Q: What does r2SCAN meta-GGA give for ScPd5Sb (P4/mmm, no. 123)?
A: The formation energy E_f of the most favorable swap defect between two different elements is 2.00 eV.

Q: What does r2SCAN meta-GGA give for HoPdAs (Pnma, no. 62)?
A: The volume is 18.9 Å^3/atom.

Q: What does r2SCAN+rVV10 give for rhombohedral LaAlO3 (R-3c)?
A: The bulk elastic modulus is 206 GPa.
In the lab, it shows a bulk modulus of 195.8 GPa (average of Carpenter et al.'s measured elastic constants).

Q: What does r2SCAN meta-GGA give for the (10-1) surface of Sc3AsTe2 (C2/m, no. 12)?
A: The adsorption energy of the undissociated H2 molecule with the r²SCAN meta-GGA is -0.19 eV.

Q: What does r2SCAN meta-GGA give for nitrogen at an interstitial site (N(i)) in Ni2Sn (P63/mmc, no. 194)?
A: The excess volume of the cell with one added N atom over the pristine cell is 16.6 Å^3 and the change in total cell magnetisation on addition of one nitrogen atom is 0.00 μB.

Q: What does HSE06 hybrid DFT give for zircon-type YAsO4?
A: The HSE06 Fermi surface complexity factor for electrons is 1, the HSE06 electron effective mass along the lightest direction is 0.45 m0, the HSE06 electron effective mass along the heaviest direction is 0.50 m0, the smallest HSE06 direct gap between the first and second conduction bands near the band edge is 1.99 eV, the assured electron complexity factor (HSE06) is 1 and the assured DOS mass m_d* for electrons from HSE06 is 0.47 m0.

Q: What does r2SCAN, against HSE06's band edges give for Nb on Al's site in Al2SnO5 (Cmcm)?
A: The donor ionization energy is 0.43 eV and the depth of the deepest CTL from the closest band edge is 1.61 eV.

Task: estimate the r2SCAN meta-GGA result for chalcopyrite CuBSe2.
Answer: net spin moment 0.00 μB per atom